{"formula": "TaNbRu2Sb2", "sg": "P-4m2", "xc": "HSE06 hybrid DFT", "calculated bandgap [eV]": 1.08}
{"formula": "Cd2SrSb2", "sg": "#164", "xc": "DFT (PBEsol)", "remark": "doubtful", "density of states within about 0.2 eV of the Fermi energy [states/eV per atom]": 0.025}
{"formula": "Ge5Si", "sg": "#156", "case": "+2.25% biaxial strain in the (11-20) plane", "xc": "GFN1-xTB (tight binding)", "volume per atom [Å³/atom]": 24.7}
{"formula": "γ-AlTi", "case": "-1.5% biaxial strain in the (001) plane", "xc": "DFT (PBE)", "volume per atom [Å³/atom]": 16.0}
{"formula": "fluorite CdF2", "sg": "#225", "case": "at 5 GPa", "experimental value": "CdF2 (Fm-3m) at ambient pressure: shear modulus 33 GPa; CdF2 (cubic, Fm-3m) at ambient pressure: C12 67 GPa; CdF2 (fluorite, Fm-3m) at ambient pressure: C11 184 GPa (single crystal, 295 K)", "xc": "DFT (PBEsol)", "hole effective mass (harmonic mean over directions) [m₀]": 2.778, "isotropic shear modulus μ (Hill approximation) [GPa]": 35.57, "E_VRH [GPa]": 98.02, "c11 [GPa]": 208.3, "c12 [GPa]": 96.57}
{"formula": "HgCdS2", "sg": "#156", "xc": "DFT-LDA", "volume per atom [Å³/atom]": 24.4}
{"formula": "zinc blende AlAs", "experimental value": "smallest direct gap 2.9 eV (zinc blende, photoresponse of surface barrier contact)", "xc": "B3LYP", "calculated E_g^dir [eV]": 3.429}
{"formula": "Al2CuPt", "sg": "#187", "xc": "DFT-LDA", "formation energy from the elements [eV/atom]": -0.44}